In experiments on WCo3 (P63/mmc), the volume is 11.69 Å³/atom (diffraction). When WCo3 in Pm-3n (spins ferromagnetic) is calculated with DFT-PBEsol, the average volume per atom is 11.6 Å³/atom.
When InAlPSb in P2221 is calculated with DFT-PBEsol, the average volume per atom is 27.0 Å³/atom.
When PbSi7C3Ge5 in R3m (at 4 GPa) is calculated with DFT-HSE06, the average volume per atom is 17.3 Å³/atom.
We ran DFT-r2SCAN on Mn3Co4Al in Cmmm (Cmmm order with 42% unlike pairs) and found that its average volume per atom is 11.4 Å³/atom.
We ran DFT-HSE06 on Cs4Se2TeS3 in P1 (P1 order with 25% unlike pairs) and found that its average volume per atom is 39.5 Å³/atom.
When NiCuAl in Imma (at 4.5 GPa) is calculated with DFT (LDA), the average volume per atom is 11.6 Å³/atom.
As measured, Ca2CrN3 (P-1) has a volume of 13.78 Å³/atom (173 K, diffraction). We ran DFT-HSE06 on Ca2CrN3 in P-1 and found that its average volume per atom is 13.5 Å³/atom.
As measured, unstrained BaP2O4H4 (Ccce) has a volume of 13.64 Å³/atom (296 K, diffraction). We ran BLYP+D3(BJ) on BaP2O4H4 in Ccce (-1% uniaxial strain along [001]) (remark: doubtful: it relaxed to a cell whose proportions differ from the given one's by over 8%) and found that its average volume per atom is 12.3 Å³/atom.
We ran DFT-HSE06 on TiAuAl in P63/mmc and found that its average volume per atom is 16.2 Å³/atom.
Experiment gives CO2 (Pa-3) a volume of 14.82 Å³/atom (150 K, diffraction). When CO2 in Pa-3 is calculated with PET-OMat-S+D3(BJ) (machine-learned potential), the average volume per atom is 15.3 Å³/atom.
When WCrMn in Imma is calculated with DFT-r2SCAN, the average volume per atom is 12.5 Å³/atom.
When SnS2 in P21/c is calculated with HSE06+D3, the average volume per atom is 29.4 Å³/atom.
When SrMoWS6 in C2/c is calculated with PET-OMAD-S (machine-learned potential), the average volume per atom is 23.0 Å³/atom.
We ran rMS-RPBEl on ordered Si0.5Ge0.5 in P4322 and found that its average volume per atom is 21.6 Å³/atom.
We ran SevenNet-0 (machine-learned potential) on In2SnS in P1 and found that its average volume per atom is 32.9 Å³/atom.
When Sc2SeTe2 in R3m (-1.2% biaxial strain in the (0001) plane) is calculated with r2SCAN+rVV10, the average volume per atom is 27.5 Å³/atom.
We ran DFT (LDA) on InB2NSb2 in P3m1 and found that its average volume per atom is 17.0 Å³/atom.
We ran MEAM (force field) on MnFe3Ni12 in P4/mmm and found that its average volume per atom is 11.2 Å³/atom.
When Ru2NiCuAl2 in P4mm (at 10 GPa) is calculated with WC, the average volume per atom is 12.1 Å³/atom.
We ran r2SCAN+D3(BJ) on V2Pt2S6TeSe in P1 and found that its average volume per atom is 19.7 Å³/atom.
We ran DFT-r2SCAN on Zr2NiAs2 in P63/mmc and found that its average volume per atom is 17.5 Å³/atom.
We ran SevenNet-0 (machine-learned potential) on ordered Sn0.25Si0.75 in P-4m2 and found that its average volume per atom is 23.4 Å³/atom.
We ran DFT-r2SCAN on AuCuIn2Bi4 in P3m1 (-1% biaxial strain in the (0001) plane) and found that its average volume per atom is 27.3 Å³/atom.
We ran EAM (force field) on Pt2Al in Pnma (+2.4% biaxial strain in the (010) plane) (remark: doubtful: it relaxed to a cell whose proportions differ from the given one's by over 8%) and found that its average volume per atom is 15.3 Å³/atom.